{"formula": "Be13Si3B6C2", "sg": "I-43m", "xc": "DFT-r2SCAN", "ρ [g/cm3]": 2.48, "E_hull (compound itself excluded from the hull) [meV atom⁻¹]": 30, "E_coh per atom [eV atom⁻¹]": 4.91}
{"formula": "BaCu3SbO5", "sg": "C2/c", "xc": "DFT-r2SCAN", "volume per atom [Å³/atom]": 15.8}
{"formula": "ScBN2", "sg": "I-42d", "xc": "DFT-r2SCAN", "ΔHf [eV atom⁻¹]": -1.28}
{"formula": "iridium molybdenum oxide (IrMoO5)", "sg": "P2_1/c", "xc": "r2SCAN+rVV10", "volume per atom [Å³/atom]": 11.3}
{"formula": "Pd2CdPb intermetallic", "sg": "Fm-3m", "case": "(211) surface plane", "xc": "r2SCAN+rVV10", "surface energy σ [J/m^2]": 1.13}
{"formula": "AlCrO4F", "sg": "P41212", "xc": "r2SCAN+rVV10", "volume per atom [Å³/atom]": 13.5}
{"formula": "Ge5Te3", "sg": "Cmcm", "xc": "r2SCAN+rVV10", "ρ [g/cm3]": 5.45, "E_hull (compound itself excluded from the hull) [meV atom⁻¹]": 72, "E_coh per atom [eV atom⁻¹]": 3.46, "N(EF) [per eV per atom]": 0.13}
{"formula": "aluminum zirconium nitride (AlZr3N5)", "sg": "Pnma", "xc": "DFT-r2SCAN", "volume per atom [Å³/atom]": 12.8}
{"formula": "barium ruthenium oxide (BaRu2O6)", "sg": "P-31m", "case": "(10-11) surface plane", "xc": "DFT-r2SCAN", "E_vac − E_VBM [eV]": 5.38}
{"formula": "Na(H2S)(SeH)", "sg": "C2/m", "xc": "r2SCAN+rVV10", "magnetization M [μ_B/atom]": 0.00}
{"formula": "copper iron indium oxide (CuFeInO4)", "sg": "P2/m", "xc": "HSE06+D3", "calculated bandgap [eV]": 2.91}
{"formula": "Mn2NiPdCu4 intermetallic", "sg": "P4/mmm", "xc": "DFT-r2SCAN", "ρ [g/cm3]": 8.79, "E_hull (compound itself excluded from the hull) [meV atom⁻¹]": 75, "E_coh per atom [eV atom⁻¹]": 3.98, "N(EF) [per eV per atom]": 0.26}
{"formula": "vanadium palladium sulfide (VPd5S)", "sg": "P4/mmm", "xc": "DFT-r2SCAN", "magnetization M [μ_B/atom]": 0.00}
{"formula": "Bi2O3 (bismuth sesquioxide)", "sg": "P2_12_12_1", "xc": "DFT-r2SCAN", "calculated bandgap [eV]": 2.24, "expt.": "Bi2O3 (phase not stated): band gap 2.8 eV (300 K, direct)"}
{"formula": "MgPdBi2 intermetallic", "sg": "P-3m1", "xc": "r2SCAN+rVV10", "volume per atom [Å³/atom]": 24.5}
{"formula": "CoRh2 intermetallic", "sg": "R-3m", "xc": "DFT-r2SCAN", "calculated bandgap [eV]": 0.00}
{"formula": "cobalt germanide (CoGe7)", "sg": "Pmn2_1", "xc": "DFT-r2SCAN", "calculated bandgap [eV]": 0.00}
{"formula": "copper aluminum chromium oxide (CuAlCrO4)", "sg": "Imma", "xc": "r2SCAN+U", "ΔHf [eV atom⁻¹]": -2.27}
{"formula": "RhZn3Sb3", "sg": "Pm", "xc": "r2SCAN+rVV10", "ΔHf [eV atom⁻¹]": -0.19}
{"formula": "HfMoCo5ZnGa2", "sg": "C2/m", "xc": "DFT-r2SCAN", "shear modulus μ [GPa]": 87, "Young's modulus E [GPa]": 224}
{"formula": "gallium nitride (Ga3N2)", "sg": "I-4m2", "xc": "DFT-r2SCAN", "ρ [g/cm3]": 6.11, "E_hull (compound itself excluded from the hull) [meV atom⁻¹]": 308, "E_coh per atom [eV atom⁻¹]": 3.83, "N(EF) [per eV per atom]": 0.17}
{"formula": "TlCuFe2Se2S2", "sg": "Ccc2", "xc": "DFT-r2SCAN", "magnetization M [μ_B/atom]": 0.00}
{"formula": "calcium iron oxide (Ca2Fe2O7)", "sg": "Fd-3m", "xc": "DFT-r2SCAN", "volume per atom [Å³/atom]": 10.8}
{"formula": "CoBr2", "sg": "I-42d", "xc": "r2SCAN+rVV10", "largest atomic magnetic moment [Bohr magnetons]": 2.45, "μ0M [T]": 0.00, "energy of the lowest non-ferromagnetic order relative to the ferromagnetic state [meV per magnetic atom]": -39, "expt.": "CoBr2 (P-3m1): ordered moment 2.8 μB (for Co, neutron diffraction)"}
{"formula": "Co5Ni3 intermetallic", "sg": "Im-3m", "xc": "DFT-r2SCAN", "calculated bandgap [eV]": 0.00}
{"formula": "BaAl2O3(TeO3)", "sg": "P-1", "xc": "DFT-r2SCAN", "ρ [g/cm3]": 4.67, "E_hull (compound itself excluded from the hull) [meV atom⁻¹]": 59, "E_coh per atom [eV atom⁻¹]": 5.50}
{"formula": "Y4Co5Ru", "sg": "C2", "xc": "DFT-r2SCAN", "shear modulus μ [GPa]": 23, "Young's modulus E [GPa]": 64}
{"formula": "Cs4(CN)I3", "sg": "Cm", "xc": "DFT-r2SCAN", "ΔHf [eV atom⁻¹]": -1.31}
{"formula": "Ti5Mn4", "sg": "R-3", "xc": "DFT-r2SCAN", "shear modulus μ [GPa]": 50, "Young's modulus E [GPa]": 121}
{"formula": "IrN2O7", "sg": "P1", "xc": "r2SCAN+rVV10", "volume per atom [Å³/atom]": 12.0}
{"formula": "PtIn2GeS5", "sg": "P21/m", "case": "no spin", "xc": "r2SCAN+rVV10", "ΔHf [eV atom⁻¹]": -0.63}
{"formula": "nickel aluminum antimonide (NiAlSb)", "sg": "F-43m", "case": "(331) surface plane, spin-paired calculation", "xc": "DFT-r2SCAN", "surface energy σ [J/m^2]": 0.93}